Simulation summary

InSbSe (Pm, #6); r2SCAN+rVV10; volume per atom 33.4 A^3/atom
PdGe₂ (Pnnm, #58); DFT-r2SCAN; total magnetic moment per atom 0.00 μB per atom
ZrTiGe2N5 (R3m); DFT-r2SCAN; E_form -0.90 eV atom⁻¹
Th₃IrH₄O₄ (Amm2, #38); r2SCAN+rVV10; volume per atom 11.9 A^3/atom
half-Heusler TiIrSb (F4̄3m, #216); the RPA on formation and cohesion (on r2SCAN's orbitals) (remark: from hcp Ti); RPA energy of formation ΔEf -0.85 eV atom⁻¹
ThZr₃Pt₄ (Pmm2, #25); DFT-r2SCAN; shear modulus 46 GPa; Young modulus 127 GPa
K₆Hg₃PbSn₂ (Cmcm, #63), (001) facet; r2SCAN+rVV10; γ_surf 0.16 J m⁻²
NiAs-type MgS (P63/mmc); DFT-r2SCAN; volume per atom 17.7 A^3/atom; vs observed: MgS (Fm-3m): volume = 17.61 Å³/atom (diffraction)